VCo3 (space group P63/mmc) by HSE06 hybrid DFT => local spin moment on V 2.43 μ_B, local spin moment on Co 2.13 μ_B
Magnéli phase V5O9 (space group P-1) by DFT (PBEsol) => local spin moment on V 1.18 μ_B
D022 VAl3 (space group I4/mmm) by revPBE+D3 => local spin moment on V 0.00 μ_B
C15 ZrV2 (space group Fd-3m, #227) by vdW-DF-cx => local spin moment on V 0.00 μ_B
A15 V3Ge (space group Pm-3n, #223) by PBE+D3 => local spin moment on V 0.00 μ_B
NaV2O5 (space group Pmmn, #59) by DFT (PBEsol) => local spin moment on V 0.28 μ_B
BaV6O11 (space group P6_3/mmc, #194) by SCAN => local spin moment on V 1.40 μ_B
VMoO5 (space group P4/n) by vdW-DF-cx => local spin moment on V 0.48 μ_B; vs expt.: ordered moment = 0.41 μB (for V, 2 K, neutron powder diffraction)
orthorhombic VIr by r²SCAN0 => local spin moment on V 0.96 μ_B
cubic vanadium monoxide by r²SCAN+D4 => local spin moment on V 2.04 μ_B
hexagonal vanadium disilicide by DFT (PBE) => local spin moment on V 0.00 μ_B
cubic vanadium mononitride by DFT-LDA => local spin moment on V 0.00 μ_B